We ran hybrid DFT (HSE06) on w-BN [P63mc] and found that its calculated widest gap near the Fermi level is 6.538 eV and its calculated gap between filled and empty levels is 6.538 eV. Measurements on BN (phase not stated) find a band gap of 6.4 eV (300 K, indirect).
When a sheet of ScClI2 [C2/m] (1 layer) is calculated with r2SCAN+D3(BJ), the electron affinity is 4.08 eV.
We ran DFT (PBEsol) on Mn7AsP3 [P-6m2] and found that its net moment is 1.08 μB/atom.
When a TlCl(001) slab [#225] (15.8 Å thick film) is calculated with GW (G0W0 from r2SCAN), the calculated band gap is 4.54 eV. As measured, bulk TlCl (Pm-3m) has a band gap of 3.2 eV (single crystal, luminescence excitation spectra).
When a neutral B-on-As antisite (site 2 of 2) in B3N2As [P3m1] (48-atom cell, from the pure elements) is calculated with hybrid DFT (HSE06) (remark: doubtful: it includes the strain energy of another functional's geometry), the defect formation energy is -3.07 eV.
We ran r2SCAN+SOC on Pb substituting for In (Pb_In) (6-fold site) in Pt2In3 [#164] (site fraction 1/18) (remark: doubtful: it includes the strain energy of another functional's geometry) and found that its substitution energy is 1.38 eV.
When O substituting for N (O_N) (5-fold site) in Ca7Mg2N6 [#12] (site fraction 1/12) is calculated with DFT (PBEsol), the net spin moment of the cell is 0.944 μB and the largest spin moment on one atom is 0.039 μB.
We ran hybrid DFT (HSE06) on Sn2GeSiO8 [#44] and found that its calculated band gap is 3.79 eV.
When Cd substituting for Cu (Cd_Cu) (site 2 of 4) in Cu3In2GaSe6 [#5] (site fraction 1/6) is calculated with DFT (r2SCAN), the calculated gap between filled and empty levels is 0.000 eV.
We ran SevenNet-0 (machine-learned potential) on Mg substituting for Ba (Mg_Ba) in rhombohedral BaTiO3 (site fraction 1/9) and found that its substitution energy is 2.51 eV.
When LaLuB4C4 [P4/m] is calculated with DFT (r2SCAN), the energy of formation is -0.52 eV/atom.
We ran MACE-MPA-0 (machine-learned potential) on a TaH2(111) slab [#225] (10.4 Å thick film) and found that its surface energy is 1.04 J/m2.
When Ta6NbWC4N4 [#42] is calculated with hybrid DFT (HSE06), the calculated band gap is 0.00 eV.
When the neutral P vacancy (V_P) in BaPdP [#198] (24-atom supercell, referenced to the pure elements) is calculated with DFT (r2SCAN), the defect formation energy is 2.87 eV.
We ran AM05 on Sn substituting for Pb in MgPbF6 [R-3] (1 in 4) and found that its calculated widest gap near the Fermi level is 3.506 eV and its calculated gap between filled and empty levels is 3.506 eV.
When Ga substituting for Sb (Ga_Sb) (8-fold site) in La3TiSb5 [#193] (site fraction 1/20) is calculated with DFT (PBEsol), the density of states within about 0.4 eV of the Fermi level is 0.439 states/eV per atom.
When Pt substituting for Cu (Pt_Cu) in AgCuAl6 [#225] (site fraction 1/4) is calculated with DFT (r2SCAN), the lattice constant a is 7.936 Å, the mean distance from the doped site to its 12 nearest neighbours is 2.811 Å and the change in volume per atom is -0.007 %.
We ran r2SCAN+SOC on Sb substituting for Bi in CaCuBi [P4/nmm] (1 in 8) (remark: doubtful: it includes the strain energy of another functional's geometry) and found that its substitution energy is -0.66 eV.
When a Hf4GaGeC2(11-20) slab [#187] (8.2 Å thick film) is calculated with DFT (PBEsol), the surface energy is 2.45 J/m2.
We ran DFT (PBEsol) on a neutral B vacancy (site 4 of 4) in GaB2P3 [Cm] (24-atom cell, from the pure elements) (remark: doubtful: the cell, or its vacuum, may be too small for this result) and found that its defect formation energy is 2.10 eV.
We ran DFT (PBEsol) on a WC-type ZrSe(11-20) slab [#187] (10.6 Å thick film) and found that its density of states within about 0.2 eV of the Fermi level is 0.791 states/eV per atom.
We ran HSEsol on Gd substituting for Ta (Gd_Ta) (site 2 of 2) in 4Hb-TaS2 [#194] (dopant: Gd, 25%) (remark: doubtful: the cells may be in different spin or electronic states, so their differences needn't come from the stated change) and found that its net spin moment of the cell is 6.431 μB.
When Ga6Al2PNAs6 [#38] is calculated with DFT (r2SCAN), the mean distance from N to its 4 nearest neighbours is 2.031 Å.
We ran HISS on the (101) surface of Hf5Ru4Ni [P4/mmm] (12.5 Å film) and found that its work function is 3.62 eV.
When a two-dimensional (2D) nanosheet of Pb3CdSSe3 is calculated with hybrid DFT (HSE06) (remark: doubtful), the ionization energy is 4.94 eV.
We ran r2SCAN+SOC on the neutral Cl vacancy (V_Cl) (3-fold site) in K4W2OCl10 [#139] (34-atom supercell, referenced to the pure elements) (remark: doubtful: it includes the strain energy of another functional's geometry) and found that its defect formation energy is 2.93 eV.
When Tl substituting for Hg in Hg3AsS4Br [P63mc] (1 in 12) is calculated with PBEsol+D3(BJ) (remark: doubtful: it includes the strain energy of another functional's geometry), the substitution energy is 0.40 eV.
We ran hybrid DFT (HSE06) on a neutral Ga self-interstitial (Ga_i) in Ga4NAs3 [#38] (32-site supercell) and found that its density of states within about 0.4 eV of the Fermi level is 0.075 states/eV per atom.
When a neutral Si-on-Ni antisite in LaNiSiN [P4/nmm] (32-atom cell) is calculated with DFT (PBEsol), the density of states within about 0.4 eV of the Fermi level is 0.363 states/eV per atom.
We ran DFT (PBEsol) on CrFeIr6 [#51] (remark: not the ground state) and found that its energy of formation is -0.12 eV/atom.
When a neutral H interstitial in BaZnIn6 [P4/mmm] (32-atom cell, from the pure elements) is calculated with AM05 (remark: doubtful: it includes the strain energy of another functional's geometry), the defect formation energy is 0.45 eV.
We ran r2SCAN+SOC on a neutral Pd-on-Nb antisite defect (Pd_Nb) in Nb2Pd9Bi [#123] (24-atom supercell, referenced to the pure elements) (remark: doubtful: it includes the strain energy of another functional's geometry) and found that its defect formation energy is 0.50 eV.